LiCeF4 (I41/a) / r2SCAN+U / saturation magnetic polarisation Js 0.14 T
Y3CoGa5 (P-62m) / r²SCAN / mean net atomic charge of Y from Bader analysis 1.57 e / mean net atomic charge of Co from Bader analysis -0.86 e / mean net atomic charge of Ga from Bader analysis -0.77 e
C10H10B2N4 (P21/m) / r2SCAN+rVV10 / mean net atomic charge of C from Bader analysis 0.15 e / mean net atomic charge of H from Bader analysis -0.15 e / mean net atomic charge of B from Bader analysis 2.06 e / mean net atomic charge of N from Bader analysis -1.02 e
Rb6RaI8 (Fm-3m) / r2SCAN+rVV10 / theoretical Eg 4.50 eV
V5Mo4Mn (P4/mmm) / r²SCAN / mean net atomic charge of V from Bader analysis 0.63 e / mean net atomic charge of Mo from Bader analysis -0.66 e / mean net atomic charge of Mn from Bader analysis -0.49 e
ScCu6Zn6 (Immm) / r²SCAN / atomic volume 13.5 Å³ per atom
KAuSe3 (C2/c) / r2SCAN+rVV10 / theoretical Eg 1.34 eV
BaPt2Al9 (I41/amd) / r²SCAN / real relative permittivity (n² − k²) at 633 nm -4.8 / ε″(633 nm) 25
AuZr4S8 (F-43m), 197Au Mössbauer parameters / r²SCAN / ΔEQ(Au) 0.00 mm/s
Cu3Zn13 (Amm2) / r²SCAN / atomic volume 13.4 Å³ per atom
ScCoNiSn (F-43m) / r²SCAN / ε2 at 3 eV excluding the intraband (Drude) term 13 / ε2 at 5 eV excluding the intraband (Drude) term 9.1
Ba4Au (Cm) / r²SCAN / atomic volume 50.6 Å³ per atom
Yb2RuB6 (Pbam) / r²SCAN / B–B nearest-neighbor distance 1.72 Å / nearest-neighbour Ru–B distance 2.32 Å / nearest-neighbour Yb–B distance 2.55 Å
Na2TiV2S6 (C2/m) / r²SCAN / atomic volume 19.3 Å³ per atom
Li2W2O7 (P-1) / r²SCAN / atomic volume 12.4 Å³ per atom [lab value: volume 12.26 Å³/atom (diffraction)]
C6H6AgNO2 (P21/c) / r2SCAN+rVV10 / formation energy relative to the convex hull 277 meV/atom / E_coh per atom 4.82 eV atom⁻¹ / D_calc 2.49 g/cm^3